Simulation summary

GGA-PBEsol predicts that bcc Fe in Im-3m, #229 has an average volume per atom of 11.0 Å³ per atom. In experiments on Fe (Im-3m), the volume is 11.78 Å³/atom (diffraction).

GGA-PBEsol predicts that TiTaSiGe in Pmm2 (-0.8% biaxial strain in the (010) plane) has an average volume per atom of 15.4 Å³ per atom.

GFN1-xTB (tight binding) predicts that WMoS4 in P-6m2 (+2% biaxial strain in the (0001) plane) (remark: doubtful: it relaxed to a cell whose proportions differ from the given one's by over 8%) has an average volume per atom of 17.9 Å³ per atom.

PBE+D3(BJ) gives tin platinum selenide (SnPtSe4) in P-3m1, #164 an average volume per atom of 22.5 Å³ per atom.

CHGNet 0.3.0 (machine-learned potential) gives magnesium chromium oxide (MgCr2O4) in Cmc21, #36 (+1% uniaxial strain along [001]) an average volume per atom of 9.9 Å³ per atom. Measurements on unstrained MgCr2O4 (Fd-3m) find a volume of 10.33 Å³/atom (diffraction).

GGA-PBEsol predicts that strontium calcium fluoride (SrCa2F6) in P-3m1, #164 has an average volume per atom of 14.2 Å³ per atom.

GGA-PBEsol predicts that the Zr-Co-Zn compound Zr6CoZn in Pm-3, #200 has an average volume per atom of 19.2 Å³ per atom.

GGA-PBE predicts that tungsten molybdenum silicide (WMo2Si6) in C222, #21 (-1.6% uniaxial strain along [001]) has an average volume per atom of 13.5 Å³ per atom.

PET-MAD-S 1.6 (machine-learned potential) gives aluminum indium nitride (AlInN2) in Cm, #8 (+1.5% biaxial strain in the (001) plane) an average volume per atom of 13.0 Å³ per atom.

r²SCAN gives rocksalt BaS an average volume per atom of 33.4 Å³ per atom. In experiments on it, the volume is 32.58 Å³/atom (diffraction).

PET-OMat-S (machine-learned potential) gives Ge1 Ni1 Si1 Ti1 in Pm, #6 (+2% uniaxial strain along [100]) an average volume per atom of 14.5 Å³ per atom.

r²SCAN predicts that Zr2WMo3N6 in P3m1 (+2% biaxial strain in the (11-20) plane) has an average volume per atom of 11.0 Å³ per atom.

revPBE+D3(BJ) gives chalcopyrite CuGaSe2 in I-42d, #122 (+0.5% uniaxial strain along [110]) an average volume per atom of 21.6 Å³ per atom. When unstrained CuGaSe2 (I-42d) is measured, the volume is 21.76 Å³/atom (293 K, diffraction).

GGA-PBE gives HfZr2Nb2N5 in R3m (+1.6% biaxial strain in the (0001) plane) an average volume per atom of 11.7 Å³ per atom.

PET-MAD-S 1.6 (machine-learned potential) predicts that calcium tin oxide (CaSnO3) in R-3, #148 has an average volume per atom of 13.4 Å³ per atom. In experiments on it, the volume is 13.29 Å³/atom (diffraction).

AM05 predicts that magnesium scandium carbide (MgSc2C2) in P-6m2, #187 (-0.5% biaxial strain in the (0001) plane) has an average volume per atom of 15.3 Å³ per atom.

GGA-PBEsol predicts that lithium cobalt oxide (LiCo3O6) in C2/m, #12 (-2% biaxial strain in the (001) plane) has an average volume per atom of 9.4 Å³ per atom.

MACE-MPA-0+D3(BJ) (machine-learned potential) predicts that zirconium platinum sulfide (ZrPtS4) in P2/m, #10 (+1.2% uniaxial strain along [010]) has an average volume per atom of 20.4 Å³ per atom.

PET-OMAD-S (machine-learned potential) predicts that zirconium aluminum carbide (Zr2Al3C4) in P63/mmc, #194 has an average volume per atom of 11.9 Å³ per atom.

GGA-PBE predicts that Sn2STe in P4/mmm has an average volume per atom of 29.3 Å³ per atom.

GGA-PBEsol predicts that gold nickel oxide (AuNiO2) in P63/mmc, #194 (+3% uniaxial strain along [1-100]) has an average volume per atom of 11.3 Å³ per atom.

GGA-PBE gives As1 In3 P2 in C222, #21 (+1.5% uniaxial strain along [010]) an average volume per atom of 27.6 Å³ per atom.

PW91 predicts that CaCu5-type LaCo5 in P6/mmm, #191 has an average volume per atom of 14.5 Å³ per atom. When it is measured, the volume is 14.96 Å³/atom (diffraction).

GFN1-xTB (tight binding) predicts that Ge3 Si11 in Imm2, #44 (at 1.5 GPa) has an average volume per atom of 22.1 Å³ per atom.

revPBE predicts that In in Cmce, #64 has an average volume per atom of 31.2 Å³ per atom. Experiment gives In (I4/mmm) a volume of 26.14 Å³/atom (diffraction).

PET-OMat-S (machine-learned potential) gives the W-Mo compound WMo in Amm2, #38 an average volume per atom of 16.0 Å³ per atom.

r²SCAN predicts that calcium palladium germanide (CaPd2Ge2) in I4/mmm, #139 (-1.5% biaxial strain in the (001) plane) has an average volume per atom of 18.5 Å³ per atom.

GGA-PBE predicts that Mg7ZnO8 in P2/m (at 3 GPa) has an average volume per atom of 9.5 Å³ per atom.

SevenNet-0+D3(BJ) (machine-learned potential) gives ε-Bi2O3 an average volume per atom of 17.2 Å³ per atom. As measured, it has a volume of 17.62 Å³/atom (293 K, diffraction).

rev-vdW-DF2 gives Nb1 Pt1 Se2 Te2 in P2/m, #10 an average volume per atom of 25.2 Å³ per atom.

GGA-PBEsol gives CaTiO3 in P4mm an average volume per atom of 11.7 Å³ per atom. Experiment gives CaTiO3 (Pnma) a volume of 11.18 Å³/atom (298 K, diffraction).

DFT-LDA predicts that purple plague (AuAl2) in Fm-3m, #225 has an average volume per atom of 17.7 Å³ per atom. In the lab, it shows a volume of 18.00 Å³/atom (diffraction).